First-principles data

compound  symmetry  theory  V/N [Å^3/atom]  experimental value
CsK2Au3Bi2  R-3m  r2SCAN+rVV10  31.9  -
MgCoRh2C  P4/mmm  DFT-r2SCAN  12.4  -
ludlockite PbFe₄As₁₀O₂₂  -  r2SCAN+U+rVV10  14.7  volume 15.02 Å³/atom (diffraction)
RuB  Immm, No. 71  DFT-r2SCAN  10.2  -
PbCl2-type BaBrCl  Pnma  r2SCAN+rVV10  32.3  -
SrLuAgS3  C2/m  DFT-r2SCAN  22.6  -
Sc3MgCu2  P4/mmm  DFT-r2SCAN  19.2  -
ZrPd₃Zn₂  P-3m1, No. 164  DFT-r2SCAN  15.5  -